Simulation summary

| compound | space group | system | lab value | theory | volume [Å³ per atom] |
|---|---|---|---|---|---|
| Zr2InS3 | P-3m1 | (10-10)-plane biaxial strain: +0.8% | - | PET-OMAD-S (machine-learned potential) | 20.5 |
| GaAl3AsSb3 | Cm | (100)-plane biaxial strain: -1% | - | LDA | 26.7 |
| rock-salt tin antimonide | Fm-3m | - | volume = 28.79 Å³/atom (diffraction) | LAK | 31.2 |
| Li2FeNiO4 | I-4m2 | - | - | PBEsol | 8.1 |